With PBE+D3(BJ), we obtain for WMoS₄ (Cm, No. 8) (-3.6% equibiaxial strain in (100)) (remark: doubtful) a mean electron effective mass of 0.46 electron masses.
With rev-vdW-DF2, we obtain for Pb₃SnO₄ (Pm, No. 6) (-2% equibiaxial strain in (001)) a longest distance from O to its first shell of neighbours of 2.446 Å and a strain normal to the (001) plane of 1.065 %.
With EAM (force field), we obtain for W₃Ta₃PtAg (Pmmm, No. 47) (-2.25% equibiaxial strain in (001)) (remark: doubtful: it relaxed to a cell whose proportions differ from the given one's by over 8%) an energy relative to the unstrained cell of 20.77 meV/atom and a mean in-plane stress, positive in tension of -8.986 GPa.
Calculations on Ag₂CuAl₂ (R3m, No. 160) with EAM (force field) yield an elastic constant C44 of 30.03 GPa, a Poisson's ratio (Hill average) of 0.355, a longitudinal speed of sound in a polycrystal of 4.649 km/s, a transverse speed of sound in a polycrystal of 2.204 km/s and an elastic Debye temperature of 293.2 K.
Calculations on ZrOS (P3m1) with DFT (LDA) yield a formation energy of -2.60 eV per atom.
With DFT-PBEsol, we obtain for Co₄GeSi₃ (R3, No. 146) (uniaxial strain ε = -1% along [112̄0]) an energy relative to the unstrained cell of 1.083 meV/atom and a uniaxial stress, positive in tension of -3.059 GPa.
With DFT-PBEsol, we obtain for CdHgPBr (Pmm2, No. 25) (pressurized to 8 GPa) a volume of 24.1 Å³ per atom.
With AM05, we obtain for cubic LaAlO3 (Pm-3m) a volume of 10.7 Å³ per atom. Experiment gives LaAlO3 (Pm-3m) a volume of 11.08 Å³/atom (diffraction).
Calculations on Cr3Fe3Ga2 (Amm2) with SevenNet-l3i5 (machine-learned potential) (remark: doubtful: it relaxed to a cell whose proportions differ from the given one's by over 8%) yield a bulk modulus of 170 GPa.
Calculations on HfZrTiN₃ (P3m1, No. 156) with DFT-PBEsol yield a density of states within about 0.2 eV of the Fermi level of 0.340 states/eV per atom.
Calculations on diamond cubic Si with r²SCAN+rVV10 yield a bulk modulus of 99 GPa. In the lab, it shows a bulk modulus of 98.8 GPa (isothermal).
Calculations on BiSbTe₂ (P3m1, No. 156) (-1.2% equibiaxial strain in (0001)) with PBE+D3(BJ) yield a lattice constant a of 4.308 Å, a lattice constant c of 23.89 Å, a density of 7.602 g/cm³, a mean distance to the nearest neighbour of 3.049 Å, a shortest distance from Te to its first shell of neighbours of 3.002 Å and a longest distance from Te to its first shell of neighbours of 3.387 Å.